Computed values

## O6SnTi2 (space group P-31m)
r²SCAN results
lattice contribution to the thermal conductivity along a at 300 K (Boltzmann transport, r2SCAN functional): 8.29 W m-1 K-1
κ_lat,b (300 K, BTE, r2SCAN): 8.29 W m-1 K-1
c-axis phonon thermal conductivity κph at T = 300 K (Boltzmann transport equation, r²SCAN meta-GGA): 7.93 W m-1 K-1
Λ50 at 300 K (phonon BTE, r2SCAN): 74.2 nm
average lattice thermal conductivity κL at 300 K without isotope scattering (Boltzmann transport equation, r2SCAN): 8.23 W m-1 K-1
four-phonon contribution to the total scattering rate of heat-carrying phonons at 300 K (BTE, r2SCAN): 12.3 %

## ScSeS (space group P-1)
r²SCAN results
lattice contribution to the thermal conductivity along a at 300 K (Boltzmann transport, r2SCAN functional): 3.01 W m-1 K-1
κ_lat,b (300 K, BTE, r2SCAN): 2.95 W m-1 K-1
c-axis phonon thermal conductivity κph at T = 300 K (Boltzmann transport equation, r²SCAN meta-GGA): 2.49 W m-1 K-1
Λ50 at 300 K (phonon BTE, r2SCAN): 12.5 nm
average lattice thermal conductivity κL at 300 K without isotope scattering (Boltzmann transport equation, r2SCAN): 2.75 W m-1 K-1
four-phonon contribution to the total scattering rate of heat-carrying phonons at 300 K (BTE, r2SCAN): 7.6 %

## Ga4O8Si (space group C2/m)
r²SCAN results
lattice contribution to the thermal conductivity along a at 300 K (Boltzmann transport, r2SCAN functional): 7.60 W m-1 K-1
κ_lat,b (300 K, BTE, r2SCAN): 16.29 W m-1 K-1
c-axis phonon thermal conductivity κph at T = 300 K (Boltzmann transport equation, r²SCAN meta-GGA): 9.79 W m-1 K-1
Λ50 at 300 K (phonon BTE, r2SCAN): 37.4 nm
average lattice thermal conductivity κL at 300 K without isotope scattering (Boltzmann transport equation, r2SCAN): 11.43 W m-1 K-1
four-phonon contribution to the total scattering rate of heat-carrying phonons at 300 K (BTE, r2SCAN): 5.5 %

## GeSbSe (space group C2/m)
r²SCAN+rVV10 results
lattice contribution to the thermal conductivity along a at 300 K (Boltzmann transport, r2SCAN functional): 1.23 W m-1 K-1
κ_lat,b (300 K, BTE, r2SCAN): 5.80 W m-1 K-1
c-axis phonon thermal conductivity κph at T = 300 K (Boltzmann transport equation, r²SCAN meta-GGA): 2.49 W m-1 K-1
Λ50 at 300 K (phonon BTE, r2SCAN): 25.3 nm
average lattice thermal conductivity κL at 300 K without isotope scattering (Boltzmann transport equation, r2SCAN): 3.24 W m-1 K-1
four-phonon contribution to the total scattering rate of heat-carrying phonons at 300 K (BTE, r2SCAN): 19.0 %

## anti-bixbyite magnesium nitride
r²SCAN results
lattice contribution to the thermal conductivity along a at 300 K (Boltzmann transport, r2SCAN functional): 14.47 W m-1 K-1
κ_lat,b (300 K, BTE, r2SCAN): 14.47 W m-1 K-1
c-axis phonon thermal conductivity κph at T = 300 K (Boltzmann transport equation, r²SCAN meta-GGA): 14.47 W m-1 K-1
Λ50 at 300 K (phonon BTE, r2SCAN): 68.5 nm
average lattice thermal conductivity κL at 300 K without isotope scattering (Boltzmann transport equation, r2SCAN): 14.93 W m-1 K-1
four-phonon contribution to the total scattering rate of heat-carrying phonons at 300 K (BTE, r2SCAN): 1.7 %

## Cd2Mg6S7Se (space group P-4m2)
r²SCAN results
lattice contribution to the thermal conductivity along a at 300 K (Boltzmann transport, r2SCAN functional): 11.03 W m-1 K-1
κ_lat,b (300 K, BTE, r2SCAN): 11.03 W m-1 K-1
c-axis phonon thermal conductivity κph at T = 300 K (Boltzmann transport equation, r²SCAN meta-GGA): 3.55 W m-1 K-1
Λ50 at 300 K (phonon BTE, r2SCAN): 29.6 nm
average lattice thermal conductivity κL at 300 K without isotope scattering (Boltzmann transport equation, r2SCAN): 8.90 W m-1 K-1
four-phonon contribution to the total scattering rate of heat-carrying phonons at 300 K (BTE, r2SCAN): 12.6 %

## Ga11O15N (space group P1)
r²SCAN results
lattice contribution to the thermal conductivity along a at 300 K (Boltzmann transport, r2SCAN functional): 13.88 W m-1 K-1
κ_lat,b (300 K, BTE, r2SCAN): 12.77 W m-1 K-1
c-axis phonon thermal conductivity κph at T = 300 K (Boltzmann transport equation, r²SCAN meta-GGA): 12.26 W m-1 K-1
Λ50 at 300 K (phonon BTE, r2SCAN): 170.4 nm
average lattice thermal conductivity κL at 300 K without isotope scattering (Boltzmann transport equation, r2SCAN): 13.02 W m-1 K-1
four-phonon contribution to the total scattering rate of heat-carrying phonons at 300 K (BTE, r2SCAN): 4.0 %

## PbPtSe3 (space group Cmcm)
r²SCAN+rVV10 results
remark: without scattering by electrons; metallic, and in good metals electrons carry most of the heat; the lattice part leaves out scattering by electrons, so may be too high
lattice contribution to the thermal conductivity along a at 300 K (Boltzmann transport, r2SCAN functional): 5.65 W m-1 K-1
κ_lat,b (300 K, BTE, r2SCAN): 1.07 W m-1 K-1
c-axis phonon thermal conductivity κph at T = 300 K (Boltzmann transport equation, r²SCAN meta-GGA): 1.78 W m-1 K-1
average lattice thermal conductivity κL at 300 K without isotope scattering (Boltzmann transport equation, r2SCAN): 2.88 W m-1 K-1
r2SCAN-BTE phonon thermal conductivity at 300 K, maximised over all directions: 5.65 W m-1 K-1

## rocksalt zinc(II) oxide (space group Fm-3m)
r²SCAN results
lattice contribution to the thermal conductivity along a at 300 K (Boltzmann transport, r2SCAN functional): 10.27 W m-1 K-1
κ_lat,b (300 K, BTE, r2SCAN): 10.27 W m-1 K-1
c-axis phonon thermal conductivity κph at T = 300 K (Boltzmann transport equation, r²SCAN meta-GGA): 10.27 W m-1 K-1
Λ50 at 300 K (phonon BTE, r2SCAN): 30.4 nm
average lattice thermal conductivity κL at 300 K without isotope scattering (Boltzmann transport equation, r2SCAN): 10.41 W m-1 K-1
four-phonon contribution to the total scattering rate of heat-carrying phonons at 300 K (BTE, r2SCAN): 19.0 %
measured: ZnO (P63mc): thermal conductivity = 42 W/(m K) (in the basal plane, 295 K, time-domain thermoreflectance), thermal conductivity = 54 W/(m K) (single crystal, along c, 300 K)

## Be2GeP4Sn (space group Pmn21)
r²SCAN results
lattice contribution to the thermal conductivity along a at 300 K (Boltzmann transport, r2SCAN functional): 45.02 W m-1 K-1
κ_lat,b (300 K, BTE, r2SCAN): 26.91 W m-1 K-1
c-axis phonon thermal conductivity κph at T = 300 K (Boltzmann transport equation, r²SCAN meta-GGA): 30.59 W m-1 K-1
Λ50 at 300 K (phonon BTE, r2SCAN): 294.1 nm
average lattice thermal conductivity κL at 300 K without isotope scattering (Boltzmann transport equation, r2SCAN): 40.49 W m-1 K-1
four-phonon contribution to the total scattering rate of heat-carrying phonons at 300 K (BTE, r2SCAN): 4.4 %

## Bi28K4Sn11Sr28 (space group P-4)
r²SCAN+rVV10 results
lattice contribution to the thermal conductivity along a at 300 K (Boltzmann transport, r2SCAN functional): 0.26 W m-1 K-1
κ_lat,b (300 K, BTE, r2SCAN): 0.26 W m-1 K-1
c-axis phonon thermal conductivity κph at T = 300 K (Boltzmann transport equation, r²SCAN meta-GGA): 0.28 W m-1 K-1
Λ50 at 300 K (phonon BTE, r2SCAN): 20.8 nm
average lattice thermal conductivity κL at 300 K without isotope scattering (Boltzmann transport equation, r2SCAN): 0.27 W m-1 K-1
four-phonon contribution to the total scattering rate of heat-carrying phonons at 300 K (BTE, r2SCAN): 10.4 %

## ZnSc2O4 (space group Fd-3m)
r²SCAN results
lattice contribution to the thermal conductivity along a at 300 K (Boltzmann transport, r2SCAN functional): 15.31 W m-1 K-1
κ_lat,b (300 K, BTE, r2SCAN): 15.31 W m-1 K-1
c-axis phonon thermal conductivity κph at T = 300 K (Boltzmann transport equation, r²SCAN meta-GGA): 15.31 W m-1 K-1
Λ50 at 300 K (phonon BTE, r2SCAN): 97.8 nm
average lattice thermal conductivity κL at 300 K without isotope scattering (Boltzmann transport equation, r2SCAN): 15.48 W m-1 K-1
four-phonon contribution to the total scattering rate of heat-carrying phonons at 300 K (BTE, r2SCAN): 5.2 %